Computed values

* BeZnTe2 (P3m1), -2.25% (0001) biaxial strain: r2SCAN meta-GGA strain normal to the (0001) plane 0.926 %
* Cs2CaH2F2 (I4/mmm), under an applied pressure of 4 GPa: DFT (PBEsol) lowest optical phonon at the zone centre (negative if imaginary) 57.25 cm⁻¹, mean electronic relative permittivity 3.098, long-wavelength refractive index (mean over directions) 1.760, birefringence (extraordinary less ordinary index) -0.019
* InAlN2 (P3m1), +1.5% uniaxial strain along [0001]: r2SCAN meta-GGA volume 13 Å³/atom
* Cu3Au-type PtNi3, +1% (110) biaxial strain: PET-OMat-S (machine-learned potential) volume 12 Å³/atom
* PdAlO2 (P63/mmc), in the unit cell of PdGaO2: AM05 density of states within about 0.2 eV of the Fermi level 0.142 states/eV per atom
* fcc iridium, +0.8% (111) biaxial strain: HSE06 hybrid DFT calculated band gap 0.0 eV; vs measured: unstrained Ir (Fm-3m): band gap 0 eV (a metal, no gap)
* PbGe2Si2 (R3m): r²SCAN+rVV10 density of states within about 0.2 eV of the Fermi level 0.053 states/eV per atom
* Ir2PdIn2Ga (I4mm): DFT (PBEsol) calculated band gap 0.0 eV
* A15 V3Ir, (111) plane strained biaxially by +3.6%, remaining dimensions unchanged: r2SCAN meta-GGA lowest optical phonon at the zone centre (negative if imaginary) 124.8 cm⁻¹
* white tin (tin): vdW-DF3-opt2 volume 28 Å³/atom; vs measured: volume 27.05 Å³/atom (diffraction)
* Hf4InSnN2 (P-6m2): HSE06 hybrid DFT density of states within about 0.2 eV of the Fermi level 0.332 states/eV per atom
* MgCd3SeTe3 (R3m), shear strain of +1.2% between the [11-20] and [0001] directions: PET-OMat-S (machine-learned potential) (remark: without LO-TO splitting) highest zone-center phonon frequency 245 cm-1
* MgV2S6 (C2/m), -3% (001) biaxial strain: r2SCAN meta-GGA calculated smallest direct gap 0.998 eV
* Sr2MoH2 (Fmmm): PBEsol+DMFT largest lasting moment of a d shell in the paramagnet 4.141 μB, largest instantaneous moment of a d shell 4.219 μB
* Pb4HgZnTe6 (P3m1): HSE06 hybrid DFT calculated band gap 1.0 eV
* CaRhN (P42/mmc): HSE06 hybrid DFT bulk modulus 110 GPa
* KCO2H (Cmcm): DFT (PBEsol) (remark: without LO-TO splitting) highest zone-center phonon frequency 2842 cm-1
* Cu3Ni (I4/mmm): DFT (PBEsol) formation energy 0.0 eV/atom
* Ba2SrAg (P4mm): HSE06 hybrid DFT formation energy -0.1 eV/atom
* TaRu3 (I4/mmm), in the unit cell of WRu3: DFT-LDA density of states within about 0.2 eV of the Fermi level 1.004 states/eV per atom, mean Fermi velocity 4.643 10⁵ m/s
* Al4Sb3As (R-3m), at 4.5 GPa: HSE06 hybrid DFT density of states within about 0.2 eV of the Fermi level 0.337 states/eV per atom
* Ba2AuIn3 (Cm), (001) plane strained biaxially by +3%, remaining dimensions unchanged: CHGNet 0.3.0 (machine-learned potential) energy relative to the unstrained cell 8.598 meV/atom, mean in-plane stress, positive in tension 1.360 GPa
* Sn7S2Se2Te3 (C2/m), on the lattice of Pb7S2Se2Te3: PET-OMAD-S (machine-learned potential) (remark: without LO-TO splitting) highest zone-center phonon frequency 158 cm-1
* Ba2SrAs2 (P-3m1): HSE06 hybrid DFT mean electron effective mass 0.41 m_e